crystal & space group & case & method & remark & result & observed \\
\hline
beta-GaS & P63/mmc, #194 & -1.5% (0001) biaxial strain & PET-MAD-S 1.6+D3(BJ) (machine-learned potential) & - & lowest optical phonon at the zone centre (negative if imaginary) 23.14 cm⁻¹ & - \\
Zn3Al2Ge3N8 & Cmm2, #35 & external pressure of 5 GPa & GGA-PBEsol & - & longest distance from N to its first shell of neighbours 2.149 Å; change in volume -2.699 % & - \\
Sn2BiBr & Amm2 & at 1.5 GPa & r²SCAN & - & density of states within about 0.2 eV of the Fermi level 0.404 states/eV per atom; mean Fermi velocity 6.821 10⁵ m/s & - \\
HfTaC2 & C2/m, #12 & P4/mmm configuration & RPBE & doubtful: it includes the strain energy of another functional's geometry & energy relative to the Cm order 13.65 meV/atom & - \\
ZrSe2 & - & ultrathin sheet & r²SCAN & - & mean distance to the nearest neighbour 2.698 Å; height between the outermost atoms 3.120 Å; lattice constant a 3.812 Å; mean distance from the Zr site to its 6 nearest neighbours 2.698 Å & - \\
CdHg3Zn2Te6 & P3m1, #156 & - & Stillinger-Weber (force field) & without LO-TO splitting & highest zone-center phonon 263 cm-1 & - \\
Mn2BiCl & P3m1, #156 & external pressure of 6 GPa & GGA-PBE & - & volume 19 Å³/atom & - \\
ZrGeO4 & Cmmm & - & GGA-PBEsol & without LO-TO splitting & highest zone-center phonon 781 cm-1 & ZrGeO4 (I41/a): highest zone-centre phonon 802 cm⁻¹ (powder, Raman spectroscopy) \\
ScTeCl & - & ultrathin sheet, -2% uniaxial strain along the shortest lattice vector & LDA & - & hole mass (harmonic mean over directions) 1.514 m_e & - \\
O3-type NaFeO2 & - & - & PET-OMat-S (machine-learned potential) & not the ground state & volume 11 Å³/atom & NaFeO2 (Pna21): volume 13.60 Å³/atom (diffraction) \\
InAl2NAs2 & Imm2, #44 & - & PET-OMat-S (machine-learned potential) & - & shear modulus (Hill average) 37.87 GPa; Young's modulus (Hill average) 98.23 GPa; Poisson's ratio (Hill average) 0.297; Vickers hardness (empirical estimate) 5.718 GPa; longitudinal speed of sound in a polycrystal 5.370 km/s; transverse speed of sound in a polycrystal 2.886 km/s & - \\
Na2LiS3 & Amm2 & -1% biaxial strain in the (001) plane & HSE & - & calculated band gap 1.6 eV & - \\
InGa2AsSb2 & Cm, #8 & - & GGA-PBEsol & - & calculated band gap 0.0 eV & - \\
TiSn2S5Se & P3m1, #156 & - & r²SCAN+D3(BJ) & - & volume 22 Å³/atom & - \\
ordered Hf0.5Ti0.5AsBr & - & ultrathin sheet, isotropic in-plane strain of +4% & HSE & - & calculated band gap 2.3 eV & - \\
ordered In0.75Ga0.125Al0.125N & Pm, #6 & external pressure of 9 GPa & GGA-PBE & - & volume 14 Å³/atom & - \\